r2SCAN+rVV10 gives TiMo2TaO8 in Pmm2, no. 25 a volume of 11.5 Å³/atom. DFT-PBE predicts that NiFe in Pm-3m, no. 221 has a volume of 11.6 Å³/atom. When NiFe (P4/mmm) is measured, the volume is 11.49 Å³/atom (diffraction). DFT-PBE gives Au3Cd in Pm-3m, no. 221 (remark: doubtful) a mean Fermi velocity of 11.26 10⁵ m/s. DFT-PBE predicts that Tb2CoS4 in Fd-3m, no. 227 has a volume of 23.5 Å³/atom. DFT-PBE predicts that Ba2TiTaO6 in P4/mmm, no. 123 has a volume of 13.7 Å³/atom. DFT-PBE predicts that MoVSe4 in P-6m2, no. 187 has a magnetic moment of 0.16 μB/atom. DFT (LDA) gives ordered Si0.25Ge0.75O2 in Immm, no. 71 (-3% biaxial strain in (001), no Poisson relaxation) a calculated smallest direct gap of 3.361 eV. GW (G0W0@PBE) gives ordered CaTe0.75Se0.25 in Pm-3m, no. 221 a calculated band gap of 2.83 eV. DFT (LDA) gives bcc Sn in Im-3m a density of states within about 0.4 eV of the Fermi level of 0.596 states/eV per atom. DFT-HSE06 predicts that a sheet of Bi3GaSe3Te3 (on the lattice of Bi3SbSe3Te3) has an ionization potential of 5.89 eV. DFT (LDA) predicts that Nb4CN3 in P3m1, no. 156 (ordering with P3m1 symmetry, 25% of pairs unlike) has a density of states within about 0.4 eV of the Fermi level of 0.397 states/eV per atom and an energy relative to the P-6m2 order of -27.83 meV/atom. DFT-PBE gives RbAgAu6S4 in Cm, no. 8 (-2% uniaxial deformation along [010]) an energy relative to the unstrained cell of 5.377 meV/atom and a uniaxial stress, positive in tension of -3.055 GPa. DFT-PBEsol gives Pt3Se4Te2 in C2/m (at 1.5 GPa) a calculated band gap of 0.00 eV. DFT-PBEsol predicts that CaMgMnO4 in Fmm2, no. 42 has a lattice constant a of 5.151 Å, a lattice constant b of 5.152 Å, a lattice constant c of 11.35 Å, a density of 4.043 g/cm³ and a mean distance to the nearest neighbour of 1.924 Å. DFT-PBEsol predicts that hexagonal diamond Si ((0001)-plane biaxial strain: -0.75%) has a volume of 19.8 Å³/atom. In experiments on unstrained Si (Fd-3m), the volume is 20.02 Å³/atom (300 K, diffraction). DFT-r2SCAN predicts that wurtzite GeC in P63mc, no. 186 (starting from the wurtzite structure) has a volume of 11.9 Å³/atom.